Simulation summary

- BeGeN2 (space group I-42d): HSE cell volume per atom 9.1 Å³ per atom
- Y2NiCrO6 (space group P21/c): r²SCAN+U cell volume per atom 10.9 Å³ per atom
- Sc$_{2}$IF$_{5}$ (space group Pbam, no. 55): r²SCAN cell volume per atom 20.9 Å³ per atom
- Nb$_{4}$MoS$_{4}$ (space group I4/m, no. 87): r²SCAN cell volume per atom 16.9 Å³ per atom
- Ti$_{2}$CuAuSi$_{2}$ (space group Pmc2$_{1}$, no. 26): r²SCAN cell volume per atom 14.6 Å³ per atom
- BeZnSi$_{2}$As$_{4}$ (space group Pc, no. 7): r²SCAN cell volume per atom 20.2 Å³ per atom
- ErY16Ni15O55F (space group R3m): r²SCAN+U cell volume per atom 10.9 Å³ per atom
- tin selenide (SnSe) (space group Cmcm, no. 63): r²SCAN+rVV10 cell volume per atom 27.2 Å³ per atom; vs measured: SnSe (Fm-3m): volume = 27.27 Å³/atom (diffraction)
- AgAuAl$_{2}$O$_{4}$ (space group R-3m, no. 166): r²SCAN cell volume per atom 11.1 Å³ per atom
- K$_{7}$Na (space group Fm-3m, no. 225): r²SCAN cell volume per atom 71.2 Å³ per atom
- Nb2Co3Al (space group P63/mmc): r²SCAN cell volume per atom 13.8 Å³ per atom
- MgHf$_{8}$N$_{8}$Cl$_{8}$ (space group R-3, no. 148): r²SCAN cell volume per atom 19.3 Å³ per atom
- ZrMo$_{3}$N$_{6}$ (space group P6$_{3}$/mcm, no. 193): r²SCAN cell volume per atom 11.8 Å³ per atom
- CaHgO$_{2}$ (space group R-3m, no. 166): r²SCAN+rVV10 cell volume per atom 17.0 Å³ per atom
- lithium zirconate (Li$_{2}$ZrO$_{3}$) (space group Cmcm, no. 63): r²SCAN cell volume per atom 9.9 Å³ per atom
- Zn$_{2}$Al$_{3}$Sb$_{3}$Te$_{2}$ (space group C2, no. 5): r²SCAN+rVV10 cell volume per atom 28.8 Å³ per atom
- NaInGeSe4 (space group P1): r²SCAN+rVV10 cell volume per atom 28.9 Å³ per atom
- Cs$_{2}$Te$_{2}$ (space group Cmce, no. 64): r²SCAN+rVV10 cell volume per atom 45.7 Å³ per atom
- Nb2Al (space group P42/mnm): r²SCAN cell volume per atom 17.1 Å³ per atom
- ZrTa2Si2C2 (space group R-3m): r²SCAN cell volume per atom 13.8 Å³ per atom
- HoScB$_{4}$ (space group P6/mmm, no. 191): r²SCAN cell volume per atom 10.9 Å³ per atom
- V$_{2}$Mo$_{15}$In$_{2}$ (space group P4/mmm, no. 123): r²SCAN cell volume per atom 16.3 Å³ per atom
- Zr12ZnAl3 (space group Im-3m): r²SCAN cell volume per atom 20.8 Å³ per atom
- Co$_{2}$MnGe (space group Imm2, no. 44): r²SCAN cell volume per atom 12.2 Å³ per atom